First-principles data

Al3InPAs3 in Pm, no. 6, -2.4% uniaxial strain along [001], other dimensions held | PBE+D4 | electron effective mass: 0.28 m_e
Sc2Pb2Se5 in P3m1, no. 156, P3m1 order with 29% unlike pairs | WC (remark: doubtful: it includes the strain energy of another functional's geometry) | E_form: -1.05 eV per atom
Nb2Sc in P6_3/mmc, no. 194 | DFT (PBEsol) | density of states within about 0.2 eV of the Fermi energy: 1.168 states/eV per atom
MnP-type NiSi in Pnma, no. 62, +2% biaxial strain in the (001) plane | DFT (PBE) | lowest Γ-point phonon frequency excluding acoustic modes (imaginary reported as negative): 149.2 cm^-1
MoWS3Se in P3m1, no. 156, -1% biaxial strain in the (0001) plane | GW (G0W0@PBEsol) | calculated energy band gap: 1.13 eV
hexagonal FeGe, spins ferromagnetic | DFT (PBE) | magnetic moment: 0.65 μB/atom; vs measured: FeGe (cubic B20, P213): saturation moment per atom = 0.5 μB
PbSi3Ge4 in Amm2, no. 38 | DFT (PBE) | unit cell dimension a: 4.085 Å | b-axis lattice constant: 8.221 Å | length of lattice vector c: 11.66 Å | density: 4.934 g/cm³ | mean nearest-neighbour (NN) spacing: 2.467 Å
AlInPAs in R3m, +0.8% biaxial strain in the (11-20) plane | DFT (PBE) | unit cell dimension a: 4.155 Å | length of lattice vector c: 20.36 Å | density: 4.079 g/cm³ | mean nearest-neighbour (NN) spacing: 2.461 Å | shortest In–neighbor distance in the first coordination shell: 2.561 Å | longest In bond length in the first coordination shell: 2.686 Å
rock salt PbTe, -0.5% biaxial strain in the (110) plane | GLLB-SC | calculated energy band gap: 1.48 eV; vs measured: unstrained PbTe (cubic, Fm-3m): band gap = 0.31 eV (298 K)
CaS2 in I4/mmm, no. 139 | MACE-MPA-0 (machine-learned potential) | E_form: -1.24 eV per atom
B1 KCl | GW (G0W0@LDA) | calculated minimum direct band gap: 8.119 eV; vs measured: band gap = 8.5 eV (NaCl structure, approximate value)
AlGa2N3 in P3m1, no. 156 | DFT (PBEsol) | atomic volume: 11.1 Å³ per atom